Formula & Functional & Bulk modulus [GPa] & experiment \\
\hline
orthorhombic perovskite LaGaO₃ & r2SCAN, under hydrostatic pressure & 178 & bulk modulus 172 GPa (isothermal equation of state from diffraction to 2.2 GPa) \\